Within rev-vdW-DF2, lead chromium nitride (Pb2CrN2) (I4/mmm) is found to have a volume per atom of 19.4 A^3/atom.
Within PBEsol, RbSSeTi (Pmm2) is found to have a density of electronic states g(E) within roughly 0.2 eV on either side of the Fermi level of 0.644 states/eV per atom, an average electron speed at the Fermi level of 1.319 10⁵ m/s, a spin polarization near the Fermi level of 84.32 % and a maximum local spin moment of 0.843 μB.
Within r2SCAN, ordered Hg0.5Zn0.5Al3 (P4/mmm) (under biaxial strain of +2.4% in the (110) plane) is found to have a density of electronic states g(E) within roughly 0.2 eV on either side of the Fermi level of 0.343 states/eV per atom and an average in-plane stress (σxx + σyy)/2 (tensile > 0) of 2.035 GPa.
Within rSCAN, MgN2Si (R3m) (under biaxial strain of -1.5% in the (0001) plane) is found to have a calculated Eg^dir of 2.307 eV. Experimentally, MgN2Si (Pna21) has a smallest direct gap of 6.35 eV (film, optical transmittance).
RbSe6Te2 (R-3m) was studied in rev-vdW-DF2, where its density of electronic states g(E) within roughly 0.4 eV on either side of the Fermi level equals 0.635 states/eV per atom.
PbGe7 (P3m1) was studied in PBE, where its enthalpy of formation equals 0.12 eV/atom.
Within PBEsol, ordered Hf0.75Ti0.25O2 (Immm) (+3% strain along [100], no Poisson relaxation) (remark: doubtful) is found to have an energy relative to the unstrained structure of 14.95 meV per atom.
Within PBE, Pb3Si (P63mc) (remark: without LO-TO splitting) is found to have an ω_max(Γ) of 253 cm-1.
Within BLYP, CCr4N7Ti4 (Amm2) (remark: doubtful: it includes the strain energy of another functional's geometry) is found to have an enthalpy of formation of -0.94 eV/atom.
Within PBE, ordered Sc0.4In0.2Al0.4N (R-3m) (under biaxial strain of -2.4% in the (11-20) plane) is found to have a unit-cell parameter c of 37.19 Å, a crystal density of 5.336 g/cm3, a ⟨dNN⟩ of 2.108 Å, a distance from scandium to the closest atom in its first coordination shell of 2.183 Å, a d_max from Sc to its first coordination shell of 2.212 Å and a strain perpendicular to the (11-20) plane of 1.339 %.
MgZn5S6 (Cm) (+1% uniaxial strain along [001]) was studied in PBE, where its a-axis lattice constant equals 14.32 Å, its b lattice parameter equals 3.867 Å, its unit-cell parameter c equals 9.337 Å, its crystal density equals 3.626 g/cm3, its ⟨dNN⟩ equals 2.367 Å and its distance from sulfur to the closest atom in its first coordination shell equals 2.352 Å.
Within PBEsol, lanthanum mercury lead silicide (La2HgPbSi2) (Imm2) is found to have a d_max from Si to its first coordination shell of 2.640 Å.
Within PET-MAD-S 1.6 (machine-learned potential), ordered In0.5Ga0.5As (P3m1) (in the InGaP2 lattice) (remark: without LO-TO splitting) is found to have an ω_max(Γ) of 285 cm-1.
Within r2SCAN+rVV10, tausonite (O3SrTi) is found to have an effective mass of electrons of 0.59 m₀. As measured, it has an electron mass of 1.5 mₑ (a cyclotron mass, at a low temperature, by quantum oscillations, on electron-doped single crystals).
Within r2SCAN, beta-CuSe ([001] axis strained uniaxially by +2.25%) is found to have an a-axis lattice constant of 3.924 Å, a b lattice parameter of 6.978 Å, a unit-cell parameter c of 17.53 Å, a crystal density of 5.917 g/cm3, a ⟨dNN⟩ of 2.359 Å and a distance from copper to the closest atom in its first coordination shell of 2.279 Å. In the lab, unstrained CuSe (klockmannite, P63/mmc) shows a density of 6.122 g/cm³ (298 K, X-ray density).
C15 Co2Ti (Fd-3m) was studied in PBE (remark: doubtful), where its magnetization M equals 0.33 μ_B/atom.
Within LAK, NiFe7 intermetallic (Cmmm) (in the NiCu7 lattice) is found to have a magnetization M of 2.53 μ_B/atom.
zirconium tantalum niobium nitride (ZrTaNb2N4) (P4/mmm) was studied in SevenNet-0 (machine-learned potential), where its volume per atom equals 11.5 A^3/atom.
Within LDA, lanthanum aluminum ruthenium oxide (La2AlRuO6) (P4/mmm) (under 6 GPa pressure) is found to have a density of electronic states g(E) within roughly 0.2 eV on either side of the Fermi level of 0.336 states/eV per atom.
stannite Cu2GeHgS4 (I-42m) (+2.25% biaxial strain in (001), no Poisson relaxation) was studied in SevenNet-0+D3(BJ) (machine-learned potential), where its energy relative to the unstrained structure equals 10.30 meV per atom and its average in-plane stress (σxx + σyy)/2 (tensile > 0) equals 3.531 GPa.
ordered Ta0.5Nb0.5As0.5P0.5 (Imm2) (+1.5% biaxial strain in (001), no Poisson relaxation) was studied in r2SCAN, where its ⟨dNN⟩ equals 2.580 Å, its distance from niobium to the closest atom in its first coordination shell equals 2.598 Å and its d_max from Nb to its first coordination shell equals 2.641 Å.
ordered PtPdGe0.5Sn0.5 (Pmmm) was studied in LDA (remark: doubtful: it includes the strain energy of another functional's geometry), where its enthalpy of formation equals -0.33 eV/atom.
Within PBEsol, Co2Al5 intermetallic (P63/mmc) (under biaxial strain of -3% in the (0001) plane) is found to have a volume per atom of 12.9 A^3/atom. In the lab, unstrained Co2Al5 (P63/mmc) shows a volume of 13.67 Å³/atom (diffraction).
Within PBEsol, LuYIn4Ga2 intermetallic (Pmm2) (under biaxial strain of +2% in the (001) plane) is found to have a density of electronic states g(E) within roughly 0.2 eV on either side of the Fermi level of 0.413 states/eV per atom, an energy relative to the unstrained structure of 5.918 meV per atom and an average in-plane stress (σxx + σyy)/2 (tensile > 0) of 2.298 GPa.